Computed values

| crystal | space group | system | experiment | functional | remark | result |
|---|---|---|---|---|---|---|
| Sn2CoCu5 | Pmm2, no. 25 | - | - | MACE-MPA-0 (machine-learned potential) | - | VRH shear modulus G 39.31 GPa; E_VRH 106.0 GPa |
| SnO | Fm-3m | - | - | rVV10 | - | VRH shear modulus G 27.64 GPa; E_VRH 75.56 GPa; relative total energy (P4/nmm phase taken as zero) 402.7 meV atom⁻¹ |
| In3Au | P4/mmm, no. 123 | - | - | MACE-MPA-0 (machine-learned potential) | doubtful: it relaxed to a cell whose proportions differ from the given one's by over 8% | VRH shear modulus G 4.70 GPa; E_VRH 13.57 GPa; c11 46.54 GPa; c12 33.92 GPa; c13 37.12 GPa; c33 50.54 GPa |
| NbLuLa2O7 | Ama2, no. 40 | - | - | MACE-MPA-0 (machine-learned potential) | - | VRH shear modulus G 67.77 GPa; E_VRH 169.4 GPa; Poisson's ratio (Voigt–Reuss–Hill average) 0.250; vL (polycrystal) 5.456 km s⁻¹; speed of sound (shear waves, polycrystal) 3.150 km s⁻¹; Debye temperature from elastic wave velocities 426.6 K |
| Ti5CN4 | C2/m, no. 12 | - | Ti5CN4 (alloy, Fm-3m): Young's modulus 451 GPa (298 K, sound velocity), Poisson's ratio 0.212 (298 K, sound velocity) | PET-OMat-S (machine-learned potential) | - | VRH shear modulus G 169.4 GPa; E_VRH 419.3 GPa; Poisson's ratio (Voigt–Reuss–Hill average) 0.238; vL (polycrystal) 9.691 km s⁻¹; speed of sound (shear waves, polycrystal) 5.684 km s⁻¹; Debye temperature from elastic wave velocities 878.6 K |
| In2CO | P3m1 | - | - | SevenNet-l3i5 (machine-learned potential) | - | VRH shear modulus G 37.04 GPa; E_VRH 98.28 GPa; c11 172.7 GPa; c12 87.30 GPa; c13 73.84 GPa; c33 92.67 GPa |
| cubic perovskite TlGeI3 | - | - | - | PET-OMat-S (machine-learned potential) | - | VRH shear modulus G 9.94 GPa; E_VRH 25.81 GPa; c11 44.11 GPa; c12 9.98 GPa; c44 6.81 GPa; Poisson's ratio (Voigt–Reuss–Hill average) 0.299 |
| CaMg2Bi2 | P-3m1 | on the lattice of CaMg2Sb2 | - | r2SCAN meta-GGA | - | VRH shear modulus G 28.80 GPa; E_VRH 72.23 GPa; c11 89.21 GPa; c12 34.79 GPa; c13 28.26 GPa |
| Ti2Sn3O10 | P42/mnm | - | - | MACE-MPA-0 (machine-learned potential) | - | VRH shear modulus G 89.00 GPa; E_VRH 228.7 GPa; ΔE vs. Cmm2 order -2.283 meV atom⁻¹; Poisson's ratio (Voigt–Reuss–Hill average) 0.285; vL (polycrystal) 7.176 km s⁻¹; speed of sound (shear waves, polycrystal) 3.936 km s⁻¹ |
| FeCo2CSn | P4/mmm, no. 123 | - | - | MACE-MPA-0 (machine-learned potential) | - | VRH shear modulus G 94.12 GPa; E_VRH 247.1 GPa; c11 391.5 GPa; c12 130.4 GPa; c13 136.0 GPa; c33 390.8 GPa |
| rock-salt TaC | Fm-3m | - | shear modulus 216 GPa (room-temperature experiment of Brown et al. 1966), Young's modulus 560 GPa, C11 595 GPa (B1, single crystal, ultrasonics), C12 150 GPa (B1, single crystal, neutron data), C44 190 GPa (B1, single crystal, neutron data), Poisson's ratio 0.24 (298 K) | PET-OMAD-S (machine-learned potential) | - | VRH shear modulus G 156.3 GPa; E_VRH 400.9 GPa; c11 663.2 GPa; c12 129.3 GPa; c44 107.5 GPa; Poisson's ratio (Voigt–Reuss–Hill average) 0.282 |
| MnSe | Cmc21 | - | MnSe (cubic, Fm-3m): Debye temperature 360 K | MACE-MPA-0+D3(BJ) (machine-learned potential) | doubtful | VRH shear modulus G 10.97 GPa; E_VRH 30.29 GPa; Poisson's ratio (Voigt–Reuss–Hill average) 0.381; vL (polycrystal) 3.605 km s⁻¹; speed of sound (shear waves, polycrystal) 1.581 km s⁻¹; Debye temperature from elastic wave velocities 181.0 K |
| Pb4SSe3 | Pmm2, no. 25 | Pmm2 starting configuration | - | DFT-LDA | - | VRH shear modulus G 31.32 GPa; E_VRH 79.13 GPa; Poisson's ratio (Voigt–Reuss–Hill average) 0.264; vL (polycrystal) 3.364 km s⁻¹; speed of sound (shear waves, polycrystal) 1.906 km s⁻¹; Debye temperature from elastic wave velocities 211.8 K |
| cristobalite-type BPO4 | I-4, no. 82 | - | - | r2SCAN meta-GGA | - | VRH shear modulus G 65.79 GPa; E_VRH 147.1 GPa; c11 159.0 GPa; c12 -38.91 GPa; c13 50.69 GPa |
| InAlPSb | P3m1 | - | - | PBE+D3(BJ) | - | VRH shear modulus G 29.12 GPa; E_VRH 74.79 GPa; c11 101.4 GPa; c12 40.50 GPa; c13 28.29 GPa |
| PbSi2C3 | I-4m2 | - | - | PET-OMat-S (machine-learned potential) | - | VRH shear modulus G 108.2 GPa; E_VRH 265.8 GPa; c11 359.9 GPa; c12 30.67 GPa; c13 104.6 GPa; c33 265.5 GPa |
| NbZrSi2 | Pmc21, no. 26 | - | - | PET-OMat-S (machine-learned potential) | - | VRH shear modulus G 102.3 GPa; E_VRH 252.8 GPa; maximum zone-centre phonon frequency ω_max of the modelled cell 420.9 1/cm |
| Pb5Sn2Si | P3m1, no. 156 | - | - | PET-OMat-S (machine-learned potential) | - | VRH shear modulus G 8.01 GPa; E_VRH 22.10 GPa; c11 38.94 GPa; c12 26.12 GPa; c13 24.83 GPa; c33 45.86 GPa |
| Hg4SeSTe2 | P4/mmm, no. 123 | - | - | PET-OMat-S (machine-learned potential) | - | VRH shear modulus G 18.11 GPa; E_VRH 48.54 GPa; c11 75.76 GPa; c12 35.84 GPa; c13 36.62 GPa; c33 85.87 GPa |
| frankdicksonite (BaF2) | - | - | shear modulus 25.1 GPa (frankdicksonite, 298 K), Young's modulus 65.6 GPa, C11 90.4 GPa (fluorite, single crystal), C12 40 GPa (CaF2 type, single crystal, 298 K), C44 25.3 GPa (frankdicksonite, single crystal, 298 K) | DFT (PBEsol) | - | VRH shear modulus G 25.97 GPa; E_VRH 68.45 GPa; c11 96.68 GPa; c12 45.58 GPa; c44 26.25 GPa |
| Sr2MnVO6 | P4/mmm | - | - | PET-OMat-S (machine-learned potential) | - | VRH shear modulus G 79.86 GPa; E_VRH 197.9 GPa; c11 262.4 GPa; c12 89.31 GPa; c13 86.10 GPa; c33 141.6 GPa |
| Sn2W | P6222, no. 180 | - | - | DFT (PBE) | - | VRH shear modulus G 65.79 GPa; E_VRH 169.0 GPa; c11 214.5 GPa; c12 70.16 GPa; c13 91.51 GPa; c33 244.5 GPa |
| AlSc2N3 | I4/mmm, no. 139 | - | - | SevenNet-l3i5 (machine-learned potential) | - | VRH shear modulus G 136.8 GPa; E_VRH 338.4 GPa; c11 410.3 GPa; c12 103.5 GPa; c13 137.2 GPa; c33 355.7 GPa |
| GaSb | F-43m, no. 216 | at the lattice parameters of InSb | unstrained GaSb (phase not stated): shear modulus 34.2 GPa (isotropic average); unstrained GaSb (sphalerite, F-43m): Young's modulus 76 GPa; unstrained GaSb (zincblende, F-43m): Poisson's ratio 0.31 | RPBE+D3 | doubtful | VRH shear modulus G 21.96 GPa; E_VRH 44.98 GPa; c11 38.95 GPa; c12 4.16 GPa; c44 25.66 GPa; Poisson's ratio (Voigt–Reuss–Hill average) 0.024 |